Calculated properties

formula, space group, case, theory, volume per atom [Å^3/atom], expt.
Y3VO6, #36, -, HSE06 hybrid DFT, 13.3, -
lead sesquioxide, #14, -, r²SCAN+rVV10, 15.3, volume = 15.28 Å³/atom (diffraction)
L10 CoPd, -, -, r2SCAN meta-GGA, 13.1, -
Sc3Ni2Ir, P-3m1, -, r2SCAN meta-GGA, 16.0, -
BaSrSiO4, #11, -, r2SCAN meta-GGA, 15.9, -
Ca4Se3Cl2, #12, -, r²SCAN+rVV10, 27.6, -
Ti3S, #63, no spin, r2SCAN meta-GGA, 15.0, -
lutetium chromite, #62, -, HSE06 hybrid DFT, 10.6, -
Ni3AlO6, #146, -, r2SCAN meta-GGA, 8.9, -
kotulskite (palladium monotelluride), #194, -, r2SCAN meta-GGA, 21.7, volume = 21.17 Å³/atom (diffraction)
SrMn2F6, P-31m, -, r²SCAN+U, 15.3, -
HfMoN, #129, -, r2SCAN meta-GGA, 13.1, -
Mn5FeCo4, P4/mmm, -, r2SCAN meta-GGA, 11.9, -
Ga2SiS, #164, -, r²SCAN+rVV10, 21.2, -
potassium beryllium phosphate, #33, -, r2SCAN meta-GGA, 12.5, volume = 12.51 Å³/atom (diffraction)
Li2PtAl, F-43m, -, r2SCAN meta-GGA, 13.6, volume = 13.47 Å³/atom (diffraction)